Heusler Cu$_{2}$MnSn, parallel magnetic moments | TM | volume: 14.3 Å³ per atom [experiment: Cu2MnSn (Fm-3m): volume 14.72 Å³/atom (diffraction)]